## AgNCO (No. 63), Cl substitutional on O (Cl_{O}), Cl doping level: 12.5%
r2SCAN+D3(BJ) results
theoretical largest gap near E_F: 2.284 eV
theoretical energy separation between the highest filled and lowest empty states: 0.023 eV
experiment: undoped AgNCO (Cmcm): optical gap 4.0 eV (optical)

## La2MoO6 (P21/c), V substituting for Mo, 1 in 4
WC results
theoretical largest gap near E_F: 2.029 eV
theoretical energy separation between the highest filled and lowest empty states: 0.090 eV
experiment: undoped La2MoO6 (I-42m): band gap 3.65 eV (powder, absorption edge from reflection spectrum)

## AlTl2F5 (No. 63)
HSE06 results
theoretical largest gap near E_F: 5.045 eV
theoretical energy separation between the highest filled and lowest empty states: 5.045 eV

## orthorhombic Ba2SiO4 (No. 62), Ga substitutional on Si (Ga_{Si}), 1 of 4 replaced
HSE06 results
theoretical largest gap near E_F: 4.660 eV
theoretical energy separation between the highest filled and lowest empty states: 0.292 eV
total magnetic moment per cell: 1 μ_B
largest local spin magnetic moment μ_spin: 0.447 μ_B

## Ba5Nb4O15 (P-3m1), Te substituting for Nb (6-fold site), 1 in 4
DD-r2SCANH results
theoretical largest gap near E_F: 2.238 eV
theoretical energy separation between the highest filled and lowest empty states: 1.845 eV
total magnetic moment per cell: 1 μ_B
largest local spin magnetic moment μ_spin: 0.267 μ_B
experiment: undoped Ba5Nb4O15 (layered perovskite, P-3m1): band gap 3.85 eV

## Bi2Au2NaK3 (No. 6)
DD-PBE0 results
theoretical largest gap near E_F: 1.071 eV
theoretical energy separation between the highest filled and lowest empty states: 1.071 eV

## Li5PS (P4/mmm), As substituting for P, 1 in 8
r2SCAN+D3(BJ)-ATM results
theoretical largest gap near E_F: 1.861 eV
theoretical energy separation between the highest filled and lowest empty states: 1.861 eV

## Al2Mg2S2Se3, atomically thin sheet
HISS results
theoretical largest gap near E_F: 2.854 eV
theoretical energy separation between the highest filled and lowest empty states: 2.854 eV